Calculated properties

We ran MS-PBEl on Sr3MnN3 (space group No. 176) (+1% biaxial strain parallel to (0001)) and found that its mean density of states in a window of roughly ±0.4 eV centred on EF is 0.398 states/eV per atom and its maximum atom-resolved spin moment is 1.288 μ_B.
We ran SCAN on GeGaBiSe (space group No. 156) (using the GeGaSbSe cell parameters) (remark: doubtful: the gap is so narrow that the bands may be crossed or inverted) and found that its calculated Eg is 0.02 eV.
We ran r²SCAN+D3(BJ) on C18H10I2N2 (space group P21/c) (remark: doubtful: two programs disagree under rVV10) and found that its electron band mass is 3.53 m₀.
We ran r²SCAN+D3(BJ) on AuGaSe2 (space group No. 72) and found that its atomic volume is 22.9 Å³ per atom.
When SrPbGe2O6 (space group No. 225) (+0.75% uniaxial deformation along [111]) is calculated with HSE06, the unit cell dimension a is 7.648 Å, the mass density is 7.961 g/cm³, the nearest-neighbor distance averaged over all atoms is 2.069 Å, the distance from oxygen to the closest atom in its first coordination shell is 1.912 Å, the longest O bond length in the first coordination shell is 1.912 Å and the mean lateral strain ε_lat is -0.130 %.
When Hg7Al (space group No. 225) is calculated with PBEsol+D3(BJ)-ATM, the atomic volume is 21.1 Å³ per atom.
When D019 WCo3 (+2.4% equibiaxial strain in (0001), other strain components zero) is calculated with PBEsol+DMFT, the calculated Eg is 0.00 eV.
We ran MACE-MPA-0 (machine-learned potential) on SmFe2C2 (space group No. 139) (-1.5% biaxial strain parallel to (100)) and found that its E_strained − E_unstrained is 5.436 meV atom⁻¹ and its average in-plane normal stress (+ tensile, − compressive) is -4.999 GPa.
We ran HSE06 on Pt3AgCu4 (space group No. 25) (-3% uniaxial deformation along [010]) and found that its atomic volume is 13.9 Å³ per atom.
When CoGe2 (space group Cmce) (+4.5% biaxial strain in the (100) plane) is calculated with optPBE-vdW, the mean density of states in a window of roughly ±0.4 eV centred on EF is 0.535 states/eV per atom.
When CaGe2O5 (space group P-1) (at 12 GPa) is calculated with HSE06, the unit cell dimension a is 5.245 Å, the unit-cell parameter b is 5.458 Å, the unit cell dimension c is 6.715 Å, the mass density is 5.221 g/cm³, the nearest-neighbor distance averaged over all atoms is 1.809 Å and the longest Ge bond length in the first coordination shell is 1.938 Å. In the lab, CaGe2O5 (P-1) shows c = 6.862 Å (powder X-ray diffraction, on the paper's own axes). In the lab, CaGe2O5 (phase not stated) at ambient pressure shows a density of 4.86 g/cm³.
When Ba2PdO2F2 (space group No. 139) is calculated with PBEsol+DMFT, the largest paramagnetic-state d-shell local moment at long times is 0.054 μ_B, the largest equal-time local magnetic moment of any d shell is 0.828 μ_B and the quasiparticle mass enhancement factor m*/mb is 1.113.
When ZrScZn4 (space group P63mc) (on the lattice of ScAgZn4) is calculated with PET-OMAD-S (machine-learned potential), the elastic stiffness c44 is 52.46 GPa, the νH is 0.294, the speed of sound (longitudinal, polycrystalline) is 5.096 km/s, the isotropic aggregate VS is 2.754 km/s and the Debye temperature from elastic constants is 367.6 K.
When Nb4Au3 (space group No. 191) is calculated with HSE06, the formation energy per atom is 0.06 eV per atom.
We ran PET-OMat-S (machine-learned potential) on TiMnIrPd (space group No. 131) and found that its arithmetic mean of the Voigt and Reuss shear moduli is 81.40 GPa, its VRH-averaged elastic modulus E is 207.1 GPa, its elastic stiffness c11 is 212.8 GPa, its elastic stiffness c12 is 88.41 GPa, its elastic stiffness c13 is 128.8 GPa and its elastic stiffness c33 is 278.6 GPa.
We ran r²SCAN on CsRbAg6Te4 (space group No. 12) (+0.8% uniaxial deformation along [001]) and found that its electron band mass is 0.70 m₀.
We ran mBEEF on C6H2F4O2 (space group No. 14) and found that its electron band mass is 0.63 m₀.
We ran TM on TiFePb2O6 (space group No. 225) and found that its mean density of states in a window of roughly ±0.2 eV centred on EF is 0.369 states/eV per atom, its spin polarisation of the electronic states near the Fermi level is -99.70 % and its maximum atom-resolved spin moment is 1.549 μ_B.
When C2Cl4N3P (space group No. 63) (P = 1.5 GPa) is calculated with MS0, the harmonic mean of the directional hole effective masses is 1.655 m₀.
We ran LDA on CoMgIn3 (space group No. 221) and found that its mean density of states in a window of roughly ±0.2 eV centred on EF is 0.540 states/eV per atom.
When TaNi2 (space group No. 227) is calculated with HSE06, the νH is 0.368, the speed of sound (longitudinal, polycrystalline) is 5.054 km/s, the isotropic aggregate VS is 2.309 km/s and the Debye temperature from elastic constants is 333.0 K.
We ran MACE-MPA-0 (machine-learned potential) on SrCaPd2O6 (space group No. 38) (-1.6% uniaxial deformation along [010]) and found that its atomic volume is 12.1 Å³ per atom.
We ran PBEsol on MnPtSi2 (space group No. 4) (without spin polarization) and found that its mean density of states in a window of roughly ±0.2 eV centred on EF is 0.860 states/eV per atom and its energy relative to the FM-initialized state is 73.85 meV per Mn atom.
When CaTiF6 (calcium hexafluorotitanate) (space group No. 225) is calculated with SCAN, the calculated direct band gap is 5.372 eV.
When LuGa2Al4P7 (space group No. 44) is calculated with vdW-DF, the calculated direct band gap is 1.444 eV.
When Fe2Ni9Pb (space group No. 123) (using the Fe2Ni9Ge cell parameters) is calculated with r²SCAN, the nearest-neighbor distance averaged over all atoms is 2.427 Å and the average distance from the Pb site to its 12 nearest neighbors is 2.588 Å.
When BaVI4 (space group No. 10) is calculated with PET-OMat-S+D3(BJ) (machine-learned potential), the atomic volume is 39.5 Å³ per atom.
When Zr2ZnC (space group No. 194) is calculated with PET-MAD-S 1.6 (machine-learned potential), the atomic volume is 16.9 Å³ per atom.
We ran r²SCAN on MoBr4 (molybdenum tetrabromide) (space group No. 12) (+1.6% uniaxial deformation along [001]) and found that its maximum atom-resolved spin moment is 0.831 μ_B.
We ran PBEsol+SOC on FeCu2Au (space group No. 166) (using the FePd2Au cell parameters) and found that its total magnetic moment per atom is 0.73 μB per atom.
When Fe5Ir (space group No. 38) (under +0.75% shear between [100] and [001]) is calculated with SOGGA11 (remark: doubtful: the cell isn't fully relaxed), the mean density of states in a window of roughly ±0.2 eV centred on EF is 1.349 states/eV per atom, the maximum atom-resolved spin moment is 0.814 μ_B, the E_strained − E_unstrained is -2.374 meV atom⁻¹ and the σ_shear is 0.960 GPa.
We ran B3LYP on K2Zr2O5 (space group No. 12) and found that its strong-absorption onset (α = 10 μm⁻¹) is 6.733 eV, its reflectance R at λ = 589 nm is 7.343 %, its real part of the complex refractive index at 589 nm is 1.743, its k at 589 nm is 0.000, its real part of the complex refractive index at 193 nm is 2.221 and its k at 193 nm is 0.040.